DFT results

## ZrTiO4 (P2/c, #13), neutral vacancy on the Ti sublattice, 36 atoms per supercell, pure elements as reference
PBEsol results
defect formation enthalpy ΔH_f: 16.20 eV

## Si3Ge2Sn (Imm2, #44), neutral interstitial H, 30 atoms per supercell, pure elements as reference
PBEsol results
defect formation enthalpy ΔH_f: 1.30 eV

## In2Al5 (C2/m, #12)
PET-OMat-S (machine-learned potential) results
V/N: 20.2 Å³ per atom

## Zr3CN2 (P-3m1), (10-10) surface, 11.3 Å film
PET-MAD-S 1.6 (machine-learned potential) results
surface energy per unit area: 2.89 J/m^2

## Si2CGe (Pmn2_1, #31)
r2SCAN+D3(BJ) results
N(E) within ~0.4 eV of E_F: 0.148 states/eV per atom

## In3La3TlGa2 (P3, #143)
PBE results
N(E) within ~0.4 eV of E_F: 0.636 states/eV per atom

## Li2CaGeO4(100) surface (I-42m, #121), slab thickness = 12.8 Å
PBEsol results
EA: 3.50 eV

## Ni6GeSi (P4/mmm), neutral Ni vacancy (next to 8 Ni and 4 Si), 32-atom cell
PBEsol results
remark: doubtful
N(E) within ~0.4 eV of E_F: 0.552 states/eV per atom

## InGaAl10N6P6 (P1)
LDA results
formation enthalpy: -0.77 eV/atom

## ScInN2 (Pmm2, #25)
SCAN results
remark: doubtful: it includes the strain energy of another functional's geometry
formation enthalpy: -1.03 eV/atom

## ZrTa3C4 (Pm-3m, #221)
PBE results
formation enthalpy: -0.72 eV/atom

## Cd3S2Se (P-3m1, #164), N replacing S, 1 in every 8 substituted
r²SCAN results
N(E) within ~0.4 eV of E_F: 0.355 states/eV per atom

## TiSiO4 (P2, #3), F replacing O (site 2 of 6), 1 in every 24 substituted
PBEsol results
computed maximum bandgap in the neighbourhood of the Fermi energy: 3.787 eV
computed HOMO-LUMO gap: 0.119 eV

## Na3Bi, (110)-cut slab, thickness t ≈ 13 Å
r2SCAN+D4 results
E_vac − E_VBM: 3.49 eV

## Mg2Cd2HgTeSe4 (C2, #5)
r²SCAN results
V/N: 29.2 Å³ per atom

## SnPb3S2Se2, sheet
HSE06 results
remark: doubtful: the step to a band edge, which was taken from another method's bands, may not hold here
E_vac − E_VBM: 4.79 eV

## Mg2AsI(11-20) surface (R3m, #160), slab thickness = 11.0 Å
HSE06@PBE results
EA: 3.43 eV

## CsRbW4O12 (F-43m, #216)
PET-MAD-S 1.6 (machine-learned potential) results
V/N: 15.2 Å³ per atom

## 2H-TaS2
PBE+D3(BJ) results
V/N: 18.4 Å³ per atom
measured: volume = 19.18 Å³/atom (diffraction)

## rutile TiO2(110) surface, slab thickness = 12.9 Å
PW91 results
E_vac − E_VBM: 7.23 eV
measured: ionisation energy = 8.2 eV ((110) face)

## RuCoSi2(100) surface (P2_1, #4), slab thickness = 4.6 Å
PBEsol results
N(E) within ~0.2 eV of E_F: 0.937 states/eV per atom

## HfZrN2 (P-6m2), neutral N interstitial, 36-atom cell
PBEsol results
N(E) within ~0.4 eV of E_F: 0.238 states/eV per atom

## Cd2Al4Se7S (R3m, #160)
PBE+D3(BJ) results
remark: doubtful: it includes the strain energy of another functional's geometry
formation enthalpy: -0.80 eV/atom

## BiSbSeTe2, freestanding sheet
LDA results
E_vac − E_VBM: 5.44 eV

## AuInTe2 (P3m1), (11-20) surface, 9.3 Å film
LDA results
remark: doubtful: it includes the strain energy of another functional's geometry
surface energy per unit area: 0.24 J/m^2

## W2Mo2SeTe7 (Pm, #6), neutral vacancy on the W sublattice (next to 2 Se, 4 Te and 2 W), 24 atoms/cell
r2SCAN+rVV10 results
N(E) within ~0.4 eV of E_F: 0.426 states/eV per atom

## Ca4In4Sb3As (R3m)
PBEsol results
D_calc: 4.960 g/cm³
mean distance to the closest neighbouring atom: 2.910 Å
cell parameter a: 8.646 Å
unit-cell edge length c: 16.44 Å
average nearest-neighbor distance around Sb (CN = 7): 3.114 Å
average nearest-neighbor distance around As (CN = 7): 3.056 Å

## rock-salt TiN(001) surface, slab thickness = 8.5 Å
MEAM (force field) results
surface energy per unit area: 1.30 J/m^2

## In2Ga4P3As3 (Cm, #8)
PET-OMAD-S (machine-learned potential) results
G_VRH: 35.09 GPa
Young's modulus (Voigt–Reuss–Hill average): 89.36 GPa
maximum zone-centre phonon frequency ω_max of the modelled cell: 346.3 cm-1
E_mix (ref. In2PAs and Ga2PAs, both Cm): 13.96 meV per atom
VRH Poisson's ratio: 0.273
Vickers hardness predicted by an empirical model: 5.299 GPa

## InAl3As4(010) surface (Cm, #8), slab thickness = 8.2 Å
PBEsol results
EA: 4.21 eV

## Hf2AuCuSi4 (P-4m2, #115), Ag replacing Cu, 1 in every 4 substituted
MACE-MPA-0 (machine-learned potential) results
energy of substitution: 0.79 eV

## Cu4InAu3Sn4 (P4mm, #99), Cd replacing Au (site 3 of 3), 1 in every 6 substituted
PBE+D3(BJ) results
N(E) within ~0.4 eV of E_F: 0.340 states/eV per atom